Computed values

compound & space group & system & functional & calculated VBM–CBM gap [eV] & experimental value \\
\hline
tetragonal Al3PBi2 & P4/mmm & - & r2SCAN & 0.00 & - \\
triclinic C6H10N22O4 & P-1 & under 3 GPa pressure & HSE12s & 3.72 & - \\
orthorhombic WGeO4 & Pnna & - & sX-LDA & 1.52 & - \\
scheelite-type lutetium orthovanadate & - & (110)-plane biaxial strain: -2.4% & HSE06 & 3.99 & unstrained LuVO4 (I41/amd): band gap 3.76 eV (optical absorption) \\
fluorite-type SiO2 & Fm-3m & - & r²SCANh & 3.49 & SiO2 (phase not stated): band gap 9.2 eV \\
monoclinic C3H3BrN2O3 & P21/m & - & r²SCAN+rVV10 & 3.26 & - \\
tetragonal MnCoNbSi2 & I-4m2 & constrained to the MnCoZrSi2 lattice & HSE06 & 0.00 & - \\
monoclinic zirconium triselenide & P21/m & - & r²SCAN+D3(BJ) & 0.61 & optical gap 1.2 eV (ZrSe3 type, optical absorption) \\